DFT results

KHInBP2O9 [P-1] by RPBE -> calculated band gap 4.24 eV
Rb2Pd3Se4 [Fddd] by GGA-PBEsol -> calculated band gap 0.85 eV
MgZnI4 [P2/m] by r2SCAN+D3(BJ) -> calculated band gap 2.43 eV
NbSeSBr2 [C2/m] by HSE06@PBE -> calculated band gap 1.78 eV
CdCl2 [R-3m], sheet, 3 layers by LDA (VWN) -> calculated band gap 3.34 eV; vs experimental value: bulk CdCl2 (R-3m): band gap 6.4 eV (single crystal, near-normal-incidence reflectance)
BN [P-6m2], 2D slab, 2-layer slab by HSE06 -> calculated band gap 5.71 eV; vs experimental value: BN (P-6m2): optical gap 5.83 eV (film, 1 layer, UV-vis absorption)
CuInTe2(11-20) surface [P3m1], 8.8-Å-thick slab by HSE06 -> calculated band gap 0.94 eV; vs experimental value: bulk CuInTe2 (chalcopyrite, I-42d): band gap 0.95 eV (298 K)
SnHfO4(110) surface [I4_1md], 4.8-Å-thick slab by PBE0@PBE -> calculated band gap 4.83 eV
SiMoN2H4 [Amm2] by GLLB-SC -> calculated band gap 2.53 eV
stishovite (SiO2) by HSE06@PBE -> calculated band gap 7.51 eV; vs experimental value: optical gap 8.75 eV (single crystal, 290 K, optical absorption threshold)
rutile GeO2 [P42/mnm], (101) surface, 12.1 Å film by HSE06@PBE -> calculated band gap 3.63 eV; vs experimental value: bulk GeO2 (rutile, P42/mnm): band gap 4.68 eV (10 K, optical absorption)
AlAs, (110) surface slab, thickness ≈ 8 Å, P substituted for the outermost As by HSE06 -> calculated band gap 1.92 eV
Hf2ZrCN2(010) surface [Imm2], 4.5-Å-thick slab by GGA-PBE -> calculated band gap 0.00 eV
orthorhombic-I HfO2(001) surface, 5.0-Å-thick slab by vdW-DF-C09 -> calculated band gap 3.21 eV; vs experimental value: bulk HfO2 (phase not stated): band gap 5.55 eV
Cd5S2Se2Te(100) surface [Imm2], 8.6-Å-thick slab by rev-vdW-DF2 -> calculated band gap 1.49 eV
GaAl2Sb3 [Imm2] by HSE06@PBE -> calculated band gap 1.33 eV
wurtzite InSb(11-20) surface [P6_3mc], 4.7-Å-thick slab by GGA-PBE -> calculated band gap 1.40 eV; vs experimental value: bulk InSb (sphalerite, F-43m): band gap 0.18 eV (at Γ)
NaLiTa2O6 [R3] by RPBE (remark: doubtful: it relaxed to a cell whose proportions differ from the given one's by over 8%) -> calculated band gap 4.55 eV
PbSnSSe [R3m] by PBE0@PBE (remark: doubtful: the gap is so narrow that the bands may be crossed or inverted) -> calculated band gap 0.06 eV
GaAlNP [P3m1], (11-20) surface, 5.2 Å film by GGA-PBEsol -> calculated band gap 1.27 eV
SrMgSe2(110) surface [P4/mmm], 11.8-Å-thick slab by GGA-PBEsol -> calculated band gap 1.14 eV
M'-YTaO4 [P2/c], (010) surface, 10.8 Å film by GGA-PBEsol -> calculated band gap 4.13 eV; vs experimental value: YTaO4 (P2/c): optical gap 5.1 eV (at an unstated temperature, from absorption and luminescence, on a powder)
Sc3Cd [P63/mmc], (0001) surface, 15.6 Å film by GGA-PBEsol -> calculated band gap 0.00 eV
wurtzite BAs [P63mc] by GW (G0W0 from PBE) -> calculated band gap 1.69 eV; vs experimental value: BAs (zincblende, F-43m): band gap 1.83 eV (single crystal, UV-Vis transmission)